DFT results

rVV10 predicts that W₃ReTe₈ (P6̄m2) (P = 1.5 GPa) has a unit cell dimension a of 3.594 angstrom, a unit-cell parameter c of 27.64 angstrom, a density ρ of 9.443 g/cm3, an average nearest-neighbor distance of 2.752 angstrom and a mean bond length between the Te site and its 3 nearest neighbours of 2.752 angstrom.
GGA-PBE predicts that ordered CdSn₂S₁.₅Se₁.₅ (P2/m) (cell parameters taken from Pb₂Sn₄S₃Se₃) has a computed energy gap of 0.2 eV.
PET-OMat-S (machine-learned potential) gives In5P4Sb (R3m) a cell volume per atom of 28 Å³ per atom.
GGA-PBE gives tetragonal BTO (P4mm) (uniaxial [001] strain of -1%) a cell volume per atom of 13 Å³ per atom. In the lab, unstrained BaTiO3 (P4mm) shows a volume of 12.86 Å³/atom (diffraction).
PET-OMat-S (machine-learned potential) gives a 2D form of ordered TiTe₁.₅S₀.₅ (under an in-plane biaxial strain of -3%) an E_strain of 14.90 meV/atom and a mean in-plane 2D stress (positive = tensile) of -2.108 N/m.
PET-OMat-S+D3(BJ) (machine-learned potential) predicts that kesterite-type copper zinc germanium selenide ((001) biaxial strain, ε = -1.5%) has a cell volume per atom of 21 Å³ per atom. When unstrained Cu2ZnGeSe4 (I-42m) is measured, the volume is 21.73 Å³/atom (diffraction).
GGA-PBEsol gives ScInGa₂O₆ (P3̄m1) a computed E_g^dir of 2.303 eV.
GGA-PBE predicts that AgNiAsCl (R3m) ((0001) biaxial strain, ε = +1.6%) has a perpendicular strain ε_⊥ along the (0001) normal of -1.460 %.
PBE+U gives MgCdV3O8 (P63mc) a net spin moment of 0.2 μB/atom.
HSE gives In3GaN4 (P3m1) a computed E_g^dir of 1.006 eV.
GGA-PBE gives Tl₆PSbO₆ (Cm) a mean bond length between the P site and its 3 nearest neighbours of 1.609 angstrom.
GGA-PBE predicts that CaZnSeTe (R3m) (P = 6 GPa) has a cell volume per atom of 23 Å³ per atom.
PBE+U predicts that GdRuSn (Pnma) has a maximum local spin moment of 6.940 Bohr magnetons.
PET-OMat-S (machine-learned potential) gives Sc2GaN3 (I4/mmm) (-3.6% uniaxial strain along [001]) (remark: without LO-TO splitting) a highest optical phonon frequency at Γ of 726 cm^-1.
PBE+U gives Li₃VO₃ (Fmm2) a cell volume per atom of 11 Å³ per atom.
DFT-LDA gives Be₂TaVC₂ (P6̄m2) (cell parameters taken from Be₂TaVB₂) a computed energy gap of 0.0 eV.
GGA-PBEsol gives a 2D form of NbReS₄ (under an in-plane biaxial strain of +4.8%) a softest optical mode frequency at q = 0 (negative if unstable) of 131.6 cm^-1.
PET-MAD-S 1.6 (machine-learned potential) gives Ge₂SiN₄ (Cc) a cell volume per atom of 11 Å³ per atom.
r²SCAN gives ordered Sc₀.₆In₀.₄N (I4/mmm) (+2.25% [001] uniaxial strain, lateral dimensions fixed) a hole effective mass m_h* harmonically averaged over directions of 0.531 m_e.
GGA-PBE gives ScPb₂BiO₆ (Fm3̄m) a CBM effective mass of 0.41 m_e.
GGA-PBEsol predicts that Mg2AgSn2 (I41/amd) has a cell volume per atom of 23 Å³ per atom.
GGA-PBE gives TaVO5 (Pmm2) (+1.5% shear strain between [010] and [001]) a computed E_g^dir of 1.182 eV.
PET-OMAD-S (machine-learned potential) gives Zr₃TeSe₃S₂ (R3) an elastic modulus C44 of 10.70 GPa, a Poisson's ratio from the Hill-averaged bulk and shear moduli of 0.191, a polycrystalline P-wave velocity of 3.209 km s⁻¹, a transverse sound velocity v_t of the polycrystalline aggregate of 1.983 km s⁻¹ and an elastic Debye temperature θ_D of 222.6 K.
GGA-PBE predicts that a sheet of Sb8Se6Te5S has a computed E_g^dir of 0.694 eV.
mBJ gives YSi₂VO₈ (I4̄m2) a hole effective mass m_h* harmonically averaged over directions of 3.237 m_e.
r²SCAN predicts that In₅BN₆ (P31m) has an elastic Debye temperature θ_D of 451.9 K.
MACE-MPA-0 (machine-learned potential) gives full-Heusler Ni₂FeSi a softest optical mode frequency at q = 0 (negative if unstable) of 175.0 cm^-1.
GGA-PBE predicts that a 2D form of GeBiInTe₄ (ε = +2.4% along the shortest lattice translation, zero transverse strain) (remark: doubtful: the gap is so narrow that the bands may be crossed or inverted) has a computed energy gap of 0.0 eV.
GGA-PBE gives ordered Ta₀.₅Nb₀.₅W (F4̄3m) (cell parameters taken from TaW₂Mo) an electronic DOS in a window of about ±0.2 eV centered on the Fermi energy of 0.616 states/eV per atom and a mean carrier speed at the Fermi energy of 7.536 10⁵ m/s.
PET-OMat-S (machine-learned potential) predicts that samarium monosulfide (Fm3̄m) (uniaxial [110] strain of +2%) has an E_strain of 0.789 meV/atom and a σ (uniaxial, tension positive) of 0.700 GPa.
HSEsol predicts that 1T-platinum disulfide (P3̄m1) has a computed E_g^dir of 1.558 eV.
r²SCAN predicts that KLaHf2O6 (Amm2) has a formation energy per atom of -3.6 eV/atom.